Experimentally, unstrained BaAg2SnS4 (I222) has a volume of 24.78 Å³/atom (diffraction).
Q: What does r2SCAN meta-GGA give for BaAg2SnS4 in I222 (-1.2% uniaxial strain along [010])?
A: The atomic volume is 25.3 Å³/atom.

Experimentally, unstrained Hf2Ge (I4/mcm) has a band gap of 0 eV (metallic, no gap).
Task: estimate the HISS result for Hf2Ge in I4/mcm, tetragonal (-3% biaxial strain parallel to (001), zero out-of-plane strain).
Answer: computed energy band gap 0.00 eV

Q: What does PBEsol+D3 give for Zn2Be2STe3 in P-4m2, tetragonal?
A: The harmonic mean of the directional hole effective masses is 0.272 m₀.

Q: What does WC give for Cu2Mg2Ba3P4 in P-3m1, trigonal?
A: The ΔEf is -0.89 eV/atom.